| Crystal | Symmetry | System | Functional | Remark | Result | experiment |
|---|---|---|---|---|---|---|
| melilite-type Sr2CdGe2OS6 | - | - | DFT-LDA | - | calculated band gap 2.24 eV | band gap = 3.62 eV (optical) |
| Zr3Fe3NiGe2 | P31m | Al_Ge center, 1 in 6 | MGGAC | - | density of states within about 0.4 eV of the Fermi level 0.672 states/eV per atom; spin polarisation near the Fermi level -28.14 %; net spin moment of the cell 22.95 μB; largest spin moment on one atom 2.949 μB | - |
| Mg3BN3 | P4/mmm | - | LAK | - | calculated widest gap near the Fermi level 0.997 eV; calculated gap between filled and empty levels 0.997 eV | - |
| YbNiGa | Pnma | (001) surface, 11.0 Å film | SOGGA | - | density of states within about 0.2 eV of the Fermi level 0.594 states/eV per atom | - |
| MoAs | P-6m2 | (11-20) surface, 6.6 Å film | rMS-RPBEl | - | density of states within about 0.2 eV of the Fermi level 0.844 states/eV per atom | - |
| ScMnAsO | P4/nmm | Hf_Sc center, 1 in 8 | HSE06 hybrid DFT | doubtful | net spin moment of the cell 30.77 μB | - |
| TiCo5 | Cmmm | - | MACE-MPA-0 (machine-learned potential) | - | lowest optical phonon at the zone centre (negative if imaginary) 133.9 cm⁻¹ | - |
| MgAl2Se4 | I-4 | Sb_Se center, 1 in 20 | r2SCAN meta-GGA | - | net spin moment of the cell 1 μB; largest spin moment on one atom 0.354 μB | - |
| TaWMo2 | P4/mmm | (110) surface, 9.0 Å film | DFT-LDA | - | calculated band gap 0.00 eV | - |
| Sc4SiGe3O14 | P1 | - | HSE06 hybrid DFT | doubtful: it includes the strain energy of another functional's geometry | energy of mixing from Sc2Si2O7 and Sc2Ge2O7 in the P21/c structure 3.817 meV/atom | - |
| Y4Ge2N | I4/mmm | (001) surface, 22.6 Å film | DFT (PBEsol) | - | surface energy 0.89 J/m2 | - |
| Cs2PoI6 | Fm-3m | (111) surface, 20.3 Å film | GAM | - | ionization potential 5.70 eV | - |
| Ti4GaSn | P-6m2 | (11-20) surface, 6.9 Å film | DFT (PBEsol) | - | surface energy 1.76 J/m2 | - |
| ZrNbV4Ir2 | Pm | - | MS1 | doubtful: it includes the strain energy of another functional's geometry | energy of mixing from ZrNb5Ir2 and ZrV5Ir2 in the P-4m2 structure 15.79 meV/atom | - |
| KThCuS3 | Cmcm | - | DSH | - | calculated widest gap near the Fermi level 3.798 eV; calculated gap between filled and empty levels 3.798 eV | band gap = 2.95 eV (optical measurement) |
| CoAl3 | P-1 | neutral Co-on-Al antisite (site 1 of 7), 32-atom cell | r2SCAN meta-GGA | - | largest shift of a host atom 0.376 Å | - |
| TaNbW2Co8 | P3m1 | Ni substituting for Co (site 2 of 4), 1 in 24 | HSE06 hybrid DFT | - | density of states within about 0.4 eV of the Fermi level 0.787 states/eV per atom | - |
| La2CrO6 | C2/c | - | optB88-vdW | doubtful: it includes the strain energy of another functional's geometry | formation energy -3.14 eV/atom | - |
| Sc3Pt4In | R-3m | neutral In vacancy, 32-atom cell, from the pure elements | r2SCAN meta-GGA | doubtful | formation energy 1.98 eV | - |
| gamma-CuMoO4 | - | F_O center (site 6 of 12), 1 in 24 | r²SCAN+rVV10 | - | calculated widest gap near the Fermi level 0.538 eV; calculated gap between filled and empty levels 0.000 eV | - |
| β-Na2ThF6 | - | (10-10) surface, 20.7 Å film | r²SCAN+SOC | doubtful: it includes the strain energy of another functional's geometry | surface energy 0.32 J/m2 | - |
| In2Ga3As3Sb2 | Cm | (010) surface, 8.5 Å film | r2SCAN meta-GGA | - | mean distance to the nearest neighbour 2.523 Å; distance between the film's outermost nuclei 7.280 Å; shortest distance between two atoms 2.425 Å | - |
| MgGa5 | C2/m | Mg_Ga[0] center (site 1 of 3), 36-atom cell | DFT (PBEsol) | - | density of states within about 0.4 eV of the Fermi level 0.365 states/eV per atom | - |
| VW2CN2 | P-6m2 | - | MACE-MPA-0 (machine-learned potential) | - | elastic constant C44 104.2 GPa; Poisson's ratio (Hill average) 0.323; longitudinal speed of sound in a polycrystal 6.257 km/s; transverse speed of sound in a polycrystal 3.197 km/s; elastic Debye temperature 502.0 K | - |
| WCoGe2Si2 | P4/mmm | - | PET-OMat-S (machine-learned potential) | - | formation energy -0.01 eV/atom | - |
| In2ZrSe3 | P21/m | two-dimensional structure, 2 layers | r²SCAN+rVV10 | - | mean distance to the nearest neighbour 2.769 Å; height between the outermost atoms 20.68 Å; mean spacing of the layers 10.58 Å | - |
| BaCuAuP4 | Fdd2 | - | DFT (PBEsol) | - | volume 21.0 Å³/atom | - |
| BaPdIn | C2/m | (110) surface, 8.8 Å film | r²SCAN+rVV10 | - | density of states within about 0.2 eV of the Fermi level 0.641 states/eV per atom | - |
| La4CSe3 | P2/c | neutral La vacancy (next to 2 C and 4 Se), 32-atom cell | HSE06 hybrid DFT | - | density of states within about 0.4 eV of the Fermi level 0.258 states/eV per atom | - |
| CrCu7 | Fm-3m | vanadium atom occupying a Cr lattice site, 1 in 4 | r2SCAN meta-GGA | - | density of states within about 0.4 eV of the Fermi level 0.362 states/eV per atom; spin polarisation near the Fermi level 0.64 %; net spin moment of the cell 15.83 μB; largest spin moment on one atom 3.583 μB | - |
| Cs2MgBr4 | I4/mmm | (100) surface, 10.7 Å film | DFT-LDA | - | surface energy 0.22 J/m2 | - |
| Sc2PAs | P63/mmc | - | r2SCAN meta-GGA | - | density of states within about 0.4 eV of the Fermi level 0.131 states/eV per atom | - |